DFT results

## NbS₂, two-dimensional structure, constrained to the HfS₂ lattice
DFT-PBE results
average distance from each atom to its closest neighbor: 2.540 Å
separation of the outermost nuclei along the surface normal: 2.846 Å
average Nb-site bond length (6 nearest neighbors): 2.540 Å

## CoFe₃Ni₄Pt₄ (space group #25), uniaxially strained by +1% along [100]
DFT-PBEsol results
net magnetic moment μ: 1.26 Bohr magnetons per atom

## AlCu₂LaO₄ (space group #12), under 5 GPa pressure
DFT-PBEsol results
remark: doubtful
orientationally averaged effective hole mass (harmonic average): 2.652 m_e

## MoCo3GeSi3 (space group R3)
PET-OMat-S (machine-learned potential) results
formation enthalpy: -0.34 eV/atom

## MgO₂Zn (space group #12), +1.5% equibiaxial strain in (001)
DFT-PBEsol results
d_max from Mg to its first coordination shell: 2.142 Å
lattice strain perpendicular to the (001) planes: -1.147 %

## AlInO₆Sc₂ (space group #146)
LAK results
orientationally averaged effective hole mass (harmonic average): 1.862 m_e

## Hg₄S₂SeTe (space group #156)
PET-OMat-S (machine-learned potential) results
volume: 30.4 A^3/atom

## As₄GaIn₃ (space group #160), +1.6% equibiaxial strain in (0001)
DFT (LDA) results
volume: 26.7 A^3/atom

## Ca₂O₆TiZr (space group #123), constrained to the Sr₂ZrTiO₆ lattice
DFT-PBE results
average distance from each atom to its closest neighbor: 2.166 Å
average Ca-site bond length (12 nearest neighbors): 2.872 Å

## Al₃AsPSb (space group #8)
GW (G₀W₀@PBE) results
calculated band-gap energy: 1.62 eV

## BaHf₂O₆Sr (space group #25), +3% equibiaxial strain in (100)
DFT (r2SCAN) results
volume: 14.9 A^3/atom

## As₃Mo₄P₂W (space group #8), +1% equibiaxial strain in (010)
DFT-PBE results
d_max from Mo to its first coordination shell: 2.610 Å
lattice strain perpendicular to the (010) planes: -0.828 %

## Ca₂F₆KRb (space group #225), uniaxially strained by +1% along [001]
DFT (r2SCAN) results
remark: doubtful
orientationally averaged effective hole mass (harmonic average): 3.737 m_e

## cubic O₃SrTi (space group #221)
vdW-DF results
calculated band-gap energy: 1.78 eV
experiment: band gap 3.2 eV (powder, photoelectrochemical photocurrent spectrum)

## BN₄Sc₂Y (space group #139)
DFT-PBEsol results
DOS within ~0.2 eV of E_F: 0.033 states/eV per atom
G_Hill: 95.20 GPa
Hill-averaged Young's modulus: 240.4 GPa
second-order elastic constant C11: 253.5 GPa
second-order elastic constant C12: 51.06 GPa
second-order elastic constant C13: 104.6 GPa

## HfO₄Zr (space group #7), -0.8% equibiaxial strain in (001)
DFT (r2SCAN) results
lattice parameter a: 5.027 Å
b-axis lattice constant: 5.003 Å
lattice parameter c: 5.282 Å
ρ: 8.342 g/cm^3
average distance from each atom to its closest neighbor: 2.054 Å
shortest Zr–neighbor distance in the first coordination shell: 2.028 Å